Computed values

orthorhombic CsPrHgSe3 in Cmcm, orthorhombic | DFT-PBE | volume: 34.7 Å³/atom [experimental value: volume = 31.99 Å³/atom (153 K, diffraction)]
hexagonal Cs2GeIF5 in P-6, hexagonal | r²SCANh | formation energy: -2.63 eV/atom
rhombohedral TlAu(CN)2 in R-3m, rhombohedral | DFT (r2SCAN) | formation energy: 0.26 eV/atom
FeNiPdPt in P42/mmc | DFT (r2SCAN) | formation energy: -0.22 eV/atom
orthorhombic Na2GeS3 in Cmc21, orthorhombic | r²SCAN+rVV10 | density: 2.42 g/cm³ | energy above competing phases: 32 meV/atom | cohesive energy: 3.56 eV/atom [experimental value: Na2GeS3 (monoclinic, P21/c): density = 2.6 g/cm³ (calculated from lattice parameters, X-ray)]
monoclinic yttrium oxytungstate in P2/c, monoclinic | DFT (r2SCAN) | magnetic moment: 0.00 μB/atom
triclinic Ca2Al2(B2O5)(BO3)2 in P-1, triclinic | r²SCAN, harmonic | lowest optical phonon at Γ (negative if imaginary) by r2SCAN: 96 cm⁻¹ | highest phonon at Γ without the LO shift by r2SCAN: 1399 cm⁻¹ | lowest phonon among the waves that double the cell (negative if imaginary) by r2SCAN: 69 cm⁻¹ | most imaginary phonon (negative, or 0 if there is none) by r2SCAN: 0 cm⁻¹ | top of the phonon spectrum by r2SCAN: 1523 cm⁻¹ | mean phonon frequency by r2SCAN: 561 cm⁻¹
orthorhombic AlOsO4 in Cmmm, orthorhombic | DFT (r2SCAN) | magnetic moment: 0.00 μB/atom
SrAu2F8 in I4/m | hybrid DFT (HSE06) | theoretical least direct gap: 4.20 eV
orthorhombic tellurium disulfide in Pbca, orthorhombic | r²SCAN+D4 | density: 3.66 g/cm³
Pd2AgGa in I4/mmm | DFT (r2SCAN) | density: 10.68 g/cm³ | energy above competing phases: 88 meV/atom | cohesive energy: 3.87 eV/atom | states at Fermi level: 0.23 per eV per atom
Al3V(OH)12 in P1 | r²SCAN+rVV10 | formation energy: -1.86 eV/atom
monoclinic Gd3Pd7P4 in C2/m, monoclinic | DFT (r2SCAN) (remark: the magnetic order is undecided) | largest atomic moment: 7.04 μB | magnetisation: 0.00 T | size of the spin polarisation at Fermi level: 0.0 % | lead of parallel spins over the best other order: -3 meV per magnetic atom
Nb3WB2C3 in R3m | DFT (r2SCAN) | volume: 10.3 Å³/atom
orthorhombic Th2ONTe2 in Immm, orthorhombic | hybrid DFT (HSE06) | theoretical least direct gap: 0.55 eV
tetragonal Ta4W3Ge in I4/mcm, tetragonal | DFT (r2SCAN) | magnetic moment: 0.00 μB/atom
alpha-bismuth oxide in P21/c, monoclinic | hybrid DFT (HSE06) | theoretical band gap: 3.26 eV [experimental value: band gap = 2.8 eV (α, monoclinic)]
cubic K2NiPdF6 in Fm-3m, cubic | DFT-PBE | volume: 14.7 Å³/atom
α-CsCrI3 in P63/mmc | DFT (r2SCAN) | magnetic moment: 0.80 μB/atom
monoclinic BaSn2Cl6 in C2/m, monoclinic | optB86b-vdW | density: 3.65 g/cm³ | energy above competing phases: 62 meV/atom
rhombohedral Eu2PI in R-3m, rhombohedral | DFT (r2SCAN) | magnetic moment: 3.50 μB/atom
monoclinic ordered Br0.5Cl0.5O2 in P21, monoclinic | HSE06+D3 | formation energy: 0.23 eV/atom
trigonal FrAg3S2 in P-3m1, trigonal | HSEsol | theoretical band gap: 2.91 eV
monoclinic indium telluride chloride in P21/c, monoclinic | hybrid DFT (HSE06) | theoretical least direct gap: 2.53 eV | theoretical band gap with spin-orbit coupling: 2.36 eV
AgGa3SiSe2 in R3m | DFT-PBE | density: 5.13 g/cm³ | cohesive energy: 3.04 eV/atom | states at Fermi level: 0.13 per eV per atom
monoclinic MnFe5N2 in C2, monoclinic | DFT (r2SCAN) | formation energy: -0.06 eV/atom
hexagonal BaAgSb in P-6m2, hexagonal | DFT (r2SCAN) | formation energy: -0.92 eV/atom
rhombohedral KBBF in R32, rhombohedral | PBE0 | band gap by PBE0: 8.91 eV [experimental value: optical gap = 8.45 eV (UV absorption edge)]
tetragonal AgNbF6 in P42/mcm, tetragonal | DFT (r2SCAN) | magnetic moment: 0.00 μB/atom
hexagonal nickel selenide in P63/mmc, hexagonal, spin polarization neglected | DFT (r2SCAN) | bulk modulus: 125 GPa
tetragonal SrBiO2Cl in I41/amd, tetragonal | r²SCAN+rVV10 | volume: 19.5 Å³/atom
rhombohedral Na2Ge3As2O12 in R-3, rhombohedral | DFT (r2SCAN) | magnetic moment: 0.00 μB/atom